First-principles data

| Formula | Space group | Case | Theory | Remark | Result | observed |
|---|---|---|---|---|---|---|
| Ni3GeV4O16 | C2/m | - | r²SCAN+U | the magnetic order is undecided | largest atomic magnetic moment 1.68 μ_B; μ_0M_s 0.17 T; energy of the lowest non-ferromagnetic order relative to the ferromagnetic state -1 meV per magnetic atom | - |
| Na2GeO3 | Cmc21 | - | r²SCAN, harmonic | - | r2SCAN frequency of the lowest optical mode at Γ (negative values denote imaginary frequencies) 136 cm-1; highest Γ-point phonon frequency without LO-TO splitting (r2SCAN) 803 cm-1; r2SCAN minimum phonon frequency ω_min over cell-doubling modes (< 0 if imaginary) 52 cm-1; most negative vibrational frequency with the r2SCAN meta-GGA (0 if all frequencies are real) 0 cm-1; maximum phonon energy ħω_max (r²SCAN) 868 cm-1; average phonon frequency ⟨ω⟩ calculated with r2SCAN 338 cm-1 | - |
| Si3(BO3)4 | I-43d | interstitial Cu | the study of a defect (r²SCAN, against HSE06's band edges) | - | formation energy of the defect with the Fermi level at mid-gap, under growth conditions that favour it 2.12 eV; E_f(Cu_i) at E_F = E_VBM + E_g/2 with μ_Cu at its elemental value 2.12 eV | - |
| Ti3Cs2O6 | P-1, triclinic | - | DFT (r2SCAN) | - | volume per atom 21.9 Å³ per atom | - |
| Tl2InAlP4 | I-4 | - | DFT (r2SCAN) | - | volume per atom 25.1 Å³ per atom | - |
| Sc3SrS4 | R-3m, rhombohedral | - | DFT (r2SCAN) | - | density 3.71 g/cm3; formation energy with respect to competing phases 63 meV per atom; E_coh 5.36 eV/atom; N(E_F) 0.45 per eV per atom | - |
| Pb2RbI5(001) surface | I4/mcm, tetragonal | against: water | r²SCAN+rVV10 | about 1.4 eV more on a face of like energy | semilocal IP 5.21 eV; electron affinity at the semilocal level 2.94 eV | - |
| ScMg2SbN4 | P2/c, monoclinic | - | r²SCAN+rVV10 | - | volume per atom 10.8 Å³ per atom | - |
| Cu5Sn2S7 | C2 | - | DFT (r2SCAN) | - | calculated bandgap 0.00 eV | Cu5Sn2S7 (C2): optical gap = 1.45 eV (film, direct, p-type, 5.3e20 cm-3 holes, Tauc plot) |
| Zn5OS4 | I-4, tetragonal | - | DFT (r2SCAN) | - | density 4.41 g/cm3; formation energy with respect to competing phases 59 meV per atom; E_coh 3.26 eV/atom | - |
| PX-phase TiPbO3 | - | - | r²SCAN+U | - | volume per atom 14.8 Å³ per atom | volume = 14.65 Å³/atom (293 K, diffraction) |
| Sn4B2O11 | P2, monoclinic | - | DFT (r2SCAN) | - | bulk modulus B_0 174 GPa | - |
| ordered Ga0.875Al0.125As | F-43m, cubic | - | r²SCAN+rVV10 | - | shear modulus 47 GPa; E 117 GPa | - |
| PdRb2TeO5 | Cmcm, orthorhombic | - | hybrid DFT (HSE06) | - | calculated E_g (direct) 3.47 eV | - |
| Sn5Ir5Os3Ta8Li3Ge3(103) surface | Pmm2, orthorhombic | - | DFT (r2SCAN) | may be polar | surface energy 2.13 J/m2 | - |
| BiTl9HTe6 | P1, triclinic | spin-restricted | DFT (r2SCAN) | - | formation energy per atom -0.28 eV/atom | - |